DFT results

With PBEsol+SOC, we obtain for B2 ZnLu an atomic volume of 20.1 Å^3/atom. Measurements on it find a volume of 21.27 Å³/atom (diffraction).
With DFT-PBEsol, we obtain for Cu3NiZr4 in P4/mmm an atomic volume of 16.5 Å^3/atom.
With DFT-r2SCAN, we obtain for CaF2 in Fm-3m (+2% biaxial strain in the (110) plane) an atomic volume of 13.7 Å^3/atom. Experiment gives unstrained CaF2 (Fm-3m) a volume of 13.59 Å³/atom (298 K, diffraction).
With rVV10, we obtain for Pt2ZrSSe5 in P3m1 an atomic volume of 22.7 Å^3/atom.
With GFN1-xTB (tight binding), we obtain for InB4N5 in Imm2 (under 4.5 GPa pressure) (remark: doubtful: it relaxed to a cell whose proportions differ from the given one's by over 8%) an atomic volume of 7.6 Å^3/atom.
With HSE03, we obtain for MgS2 in R-3m an atomic volume of 20.4 Å^3/atom.
Calculations on AlW in P4/nmm with PET-MAD-S 1.6 (machine-learned potential) yield an atomic volume of 15.4 Å^3/atom.
With DFT-PBEsol, we obtain for gallia in R-3 an atomic volume of 10.2 Å^3/atom. As measured, Ga2O3 (C2/m) has a volume of 10.44 Å³/atom (273 K, diffraction).
Calculations on Ga3InSb3As in Pmm2 with DFT-r2SCAN yield an atomic volume of 28.7 Å^3/atom.
Calculations on MoW4 in Fmmm (under uniaxial strain of +1.6% in the [010] direction) with EAM (force field) yield an atomic volume of 16.0 Å^3/atom.
With HSE06+D3, we obtain for germyl chloride in Cmc21 (under 3 GPa pressure) an atomic volume of 13.4 Å^3/atom.
Calculations on GaCuNiPd in I-4m2 with DFT-PBEsol yield an atomic volume of 12.4 Å^3/atom.
Calculations on Ag2ScY in P4/mmm with DFT-PBEsol yield an atomic volume of 21.2 Å^3/atom.
Calculations on CB4Cl6O in R3m with DFT (LDA) yield an atomic volume of 19.3 Å^3/atom. In the lab, CB4Cl6O (R3m) shows a volume of 22.69 Å³/atom (292 K, diffraction).
With DFT-PBEsol, we obtain for rock salt lithium fluoride an atomic volume of 8.0 Å^3/atom. When it is measured, the volume is 8.17 Å³/atom (diffraction).
With r²SCAN+D4, we obtain for BeO in Pm-3n (at 5 GPa) an atomic volume of 8.1 Å^3/atom. In the lab, BeO (P63mc) at ambient pressure shows a volume of 6.90 Å³/atom (diffraction).